{"compound": "CdZnSeTe", "space_group": "Pmm2, no. 25", "method": "PET-OMat-S+D3(BJ) (machine-learned potential)", "formation energy [eV per atom]": -0.32}
{"compound": "ordered Ti0.5Zr0.5C", "space_group": "P6_3mc, no. 186", "method": "PET-MAD-S 1.6 (machine-learned potential)", "formation energy [eV per atom]": -0.53}
{"compound": "ordered PbS0.5Te0.5", "space_group": "C2/m, no. 12", "system": "C2/m order", "method": "GGA-PBEsol", "formation energy [eV per atom]": -0.43}
{"compound": "AlB2-type titanium diboride", "space_group": "P6/mmm, no. 191", "method": "GGA-PBE", "formation energy [eV per atom]": -1.06, "experiment": "formation enthalpy = -323.9 kJ/mol, or -1.119 eV/atom"}
{"compound": "Fe7PbO12", "space_group": "C2/m", "method": "PBE+U", "formation energy [eV per atom]": -1.51}
{"compound": "TiGeSi", "space_group": "F222, no. 22", "method": "r²SCAN+rVV10", "formation energy [eV per atom]": -0.48}
{"compound": "ZrCoAs", "space_group": "F-43m", "method": "GGA-PBE", "formation energy [eV per atom]": -0.88}
{"compound": "cubic mercuric telluride", "space_group": "F-43m, no. 216", "method": "GGA-PBEsol", "formation energy [eV per atom]": -0.17, "experiment": "formation enthalpy = -7.6 kcal/mol (298 K)"}
{"compound": "MgHg3S2Se2", "space_group": "P3m1", "method": "GGA-PBE", "formation energy [eV per atom]": -0.41}
{"compound": "AuTlCl4", "space_group": "C2/m, no. 12", "method": "PBE+D3(BJ)", "formation energy [eV per atom]": -0.49}
{"compound": "cubic double perovskite Sr2CdWO6", "space_group": "Fm-3m, no. 225", "method": "r²SCAN+D3(BJ)-ATM", "remark": "doubtful: it includes the strain energy of another functional's geometry", "formation energy [eV per atom]": -2.60}
{"compound": "SiGe", "space_group": "I-4m2", "method": "DFT-LDA", "formation energy [eV per atom]": 0.24}
{"compound": "MgAl2TiO6", "space_group": "P4/mmm, no. 123", "method": "GGA-PBE", "remark": "doubtful: it includes the strain energy of another functional's geometry", "formation energy [eV per atom]": -2.29}
{"compound": "ordered Ga0.5Al0.5P", "space_group": "P3m1, no. 156", "system": "P3m1 order with 38% unlike pairs", "method": "GGA-PBE", "formation energy [eV per atom]": -0.52}
{"compound": "Fe5Co2Pt2Mn", "space_group": "P4/mmm, no. 123", "method": "GGA-PBEsol", "formation energy [eV per atom]": -0.03}
{"compound": "HfSnO4", "space_group": "Pnc2, no. 30", "method": "WC", "remark": "doubtful: it includes the strain energy of another functional's geometry", "formation energy [eV per atom]": -2.65}
{"compound": "NbW2MoS8", "space_group": "P3m1", "method": "TPSS", "remark": "doubtful: it includes the strain energy of another functional's geometry", "formation energy [eV per atom]": -0.84}
{"compound": "CsScF4", "space_group": "I-4m2, no. 119", "method": "RPBE", "remark": "doubtful: it relaxed to a cell whose proportions differ from the given one's by over 8%", "formation energy [eV per atom]": -3.42}
{"compound": "wurtzite cadmium sulphide", "method": "PBE+D3(BJ)", "formation energy [eV per atom]": -0.67, "experiment": "formation enthalpy = -149.4 kJ/mol (hexagonal, 298 K)"}
{"compound": "LuRuB", "space_group": "P-62m, no. 189", "method": "r²SCAN", "remark": "doubtful: it includes the strain energy of another functional's geometry", "formation energy [eV per atom]": -0.46}
{"compound": "PrTl3", "space_group": "Pm-3m", "method": "PET-OMat-S (machine-learned potential)", "remark": "not the ground state", "formation energy [eV per atom]": -0.35, "experiment": "formation enthalpy = -43.77 kcal/mol, or -0.4745 eV/atom (AuCu3 type, 298 K, DTA)"}
{"compound": "Mg3VO4", "space_group": "Pm-3m, no. 221", "method": "vdW-DF-C09", "formation energy [eV per atom]": -2.68}
{"compound": "TaMnAl10", "space_group": "P312", "method": "SCAN", "remark": "doubtful: it includes the strain energy of another functional's geometry", "formation energy [eV per atom]": -0.15}
{"compound": "BaSr2Hf3O9", "space_group": "Cmmm, no. 65", "method": "GGA-PBEsol", "remark": "doubtful: it includes the strain energy of another functional's geometry", "formation energy [eV per atom]": -3.38}